Computed values

B₄N₂PAs in Pmm2 was studied in DFT-PBEsol, where its average volume per atom equals 9.0 A^3/atom.
Within PBE0, Cs₂PbCl₅Br in I4mm is found to have a computed bandgap energy of 2.84 eV.
Within MACE-MPA-0 (machine-learned potential), Ba₃ZnO₄ in R-3c is found to have an average volume per atom of 19.4 A^3/atom.
Ru₅PdSi₄ in P4/mmm (at the lattice parameters of Ru₅GeSi₄) was studied in DFT-PBEsol, where its computed bandgap energy equals 0.00 eV.
PtCu₂Al₃ in Cmmm was studied in MACE-MPA-0 (machine-learned potential) (remark: without LO-TO splitting), where its top zone-centre optical mode equals 314 cm-1.
BaAg₂Cl₈ in I422 was studied in DFT-r2SCAN (remark: without LO-TO splitting), where its top zone-centre optical mode equals 339 cm-1.
Within rev-vdW-DF2, GaS in R-3m (remark: without LO-TO splitting) is found to have a top zone-centre optical mode of 354 cm-1. Measurements on GaS (3R rhombohedral R-3m) find a highest zone-centre phonon of 362 cm⁻¹ (film, Raman).
NbRu₂In in Fm-3m was studied in DFT-PBEsol, where its ΔHf equals -0.26 eV/atom.